DFT results

tetragonal La3O4I (space group P4/mmm, tetragonal) | r²SCAN | volume per atom: 21.1 A^3/atom
tetragonal AlTaO4 (space group I41md, tetragonal) | r²SCAN | volume per atom: 10.3 A^3/atom; vs measured: AlTaO4 (C2/m): volume 11.73 Å³/atom (diffraction)
monoclinic Sr4PbTaN3 (space group P21, monoclinic) | r²SCAN | volume per atom: 27.2 A^3/atom
Sr2Pd12P7 (space group P-3) | r²SCAN | volume per atom: 16.1 A^3/atom
Ca2Pd2Ga (space group C2/c) | r²SCAN | volume per atom: 21.3 A^3/atom
triclinic NiTi7V7O24(PO4) (space group P1, triclinic) | HSE06 | volume per atom: 12.0 A^3/atom
monoclinic Ni5Al4Se12 (space group P2/m, monoclinic) | r2SCAN+rVV10 | volume per atom: 20.5 A^3/atom
trigonal Cs3NaW2S8 (space group P-3m1, trigonal) | r²SCAN | volume per atom: 32.6 A^3/atom
orthorhombic Cu4Mg4NiO9 (space group Imm2, orthorhombic) | HSE06 | volume per atom: 9.7 A^3/atom
tetragonal Mo3OsPt2 (space group P4/mmm, tetragonal) | r²SCAN | volume per atom: 15.1 A^3/atom
Y3Cu5 (space group P-62m) | r²SCAN | volume per atom: 19.6 A^3/atom
monoclinic Sb2AsS2 (space group C2/m, monoclinic) | r2SCAN+D4 | volume per atom: 24.7 A^3/atom; vs measured: volume 24.04 Å³/atom (diffraction)
rhombohedral KScZr2O2N2 (space group R-3m, rhombohedral) | r²SCAN | volume per atom: 12.9 A^3/atom
triclinic Rb5Ba3WSb3O16 (space group P1, triclinic) | r²SCAN | volume per atom: 19.7 A^3/atom
Pb2HfO4 (space group R-3m) | r2SCAN+U | volume per atom: 16.9 A^3/atom
orthorhombic FeNi3 (space group Pmmn, orthorhombic) | r²SCAN | volume per atom: 10.8 A^3/atom; vs measured: FeNi3 (Pm-3m): volume 11.14 Å³/atom (diffraction)